Computed values

orthorhombic Na5AuO3 in #66; r²SCAN; formation energy per atom -1.24 eV atom⁻¹
monoclinic InI2Br in #12; r2SCAN+rVV10; net spin moment 0.00 μ_B/atom
Sr3Sc2O5Cl2 in I4mm; HSE; calculated minimum direct band gap 4.93 eV; ρ_calc 3.71 g/cm^3; formation energy with respect to competing phases 118 meV atom⁻¹
tetragonal VGeSb in #129; r²SCAN; cell volume per atom 17.3 Å^3/atom
rhombohedral CsYZn3Te5 in #160; r²SCAN; formation energy per atom -0.98 eV atom⁻¹
orthorhombic Sr2CaZnSn2 in #26; HSE; calculated E_g 0.16 eV
hexagonal BaAl2O4 in #182; HSE; cell volume per atom 14.9 Å^3/atom; vs observed: volume 14.88 Å³/atom (diffraction)
cubic MnNiRuSn in #216; r²SCAN; net spin moment 1.25 μ_B/atom; vs observed: MnNiRuSn (alloy, L2_1-type with Ni/Ru disorder on 4c/4d, Fm-3m): saturation moment per atom 0.4425 μB (3 K, SQUID magnetisation)
SnTa3S6 in P63/mcm; r²SCAN; net spin moment 0.00 μ_B/atom
tetragonal Ir2BeAl in #123; r²SCAN; formation energy per atom -0.85 eV atom⁻¹
α-CoI2; r2SCAN+rVV10; largest atom-resolved magnetic moment 2.50 μB; magnetic polarization J 0.00 T; min(E_non-FM) − E_FM -10.2 meV per magnetic atom
ilmenite-type MgGeO3 in #148; GGA-PBE; formation energy per atom -2.10 eV atom⁻¹; vs observed: MgGeO3 (phase not stated): formation enthalpy -1208.3 kJ/mol (298 K)
monoclinic Li2Ni2TeO6 in #8; r2SCAN+U; ρ_calc 4.86 g/cm^3; formation energy with respect to competing phases 30 meV atom⁻¹
tetragonal HgInAlTe4 in #82; r²SCAN; formation energy per atom -0.45 eV atom⁻¹
Ag2MgSiSe4 in I-42m; r2SCAN+rVV10; cell volume per atom 24.8 Å^3/atom
cubic LaMnNi4 in #216, transition: Curie; PBE force theorem; θ_CW (magnetic force theorem) 299 K; magnon bandwidth from the magnetic force theorem 33 meV; D_sw (magnetic force theorem) 168 meV Å²
cubic Be5Al in #216; GGA-PBE; net spin moment 0.00 μ_B/atom
cadmium thiogallate (CdGa2S4); GGA-PBE; cell volume per atom 23.6 Å^3/atom; vs observed: volume 22.37 Å³/atom (diffraction)
tetragonal BaCuHSe in #129; r2SCAN+rVV10; formation energy per atom -0.94 eV atom⁻¹
monoclinic Mn(OH)3 in #9; r2SCAN+U+rVV10; formation energy per atom -1.41 eV atom⁻¹; vs observed: Mn(OH)3 (amorphous): formation enthalpy -212.2 kcal/mol (298 K)
monoclinic RbFe2TaS4 in #8; r2SCAN+rVV10; net spin moment 0.00 μ_B/atom
rhombohedral MnFe3Si in #160; r²SCAN; formation energy per atom -0.12 eV atom⁻¹
rhombohedral Ca2ZrN2 in #166; r2SCAN+rVV10; ρ_calc 3.84 g/cm^3; formation energy with respect to competing phases 62 meV atom⁻¹; energy of cohesion 5.41 eV atom⁻¹; DOS at the Fermi level 0.33 per eV per atom
Tl4SnTe3 in I4/mcm; r2SCAN+rVV10; net spin moment 0.00 μ_B/atom
triclinic Sr2WO4F2 in #2; HSE; calculated minimum direct band gap 6.51 eV
monoclinic CoZr4S8 in #6; r²SCAN; cell volume per atom 21.3 Å^3/atom
rhombohedral PbBi6Te10 in #166; r2SCAN+rVV10; net spin moment 0.00 μ_B/atom
trigonal ZrSnCl6 in #159; r²SCAN; net spin moment 0.00 μ_B/atom
orthorhombic AgMnCrTe4 in #74; GGA-PBE; ρ_calc 6.30 g/cm^3; formation energy with respect to competing phases -2 meV atom⁻¹; energy of cohesion 3.07 eV atom⁻¹; DOS at the Fermi level 0.34 per eV per atom
Ca2TiGeO6 in C2/m; HSE; net spin moment 0.00 μ_B/atom
rhombohedral CuAuF6 in #148; r²SCAN; largest atom-resolved magnetic moment 0.96 μB; magnetic polarization J 0.00 T
trigonal RbMn3CrO8 in #164; r2SCAN+rVV10; formation energy with respect to competing phases 34 meV atom⁻¹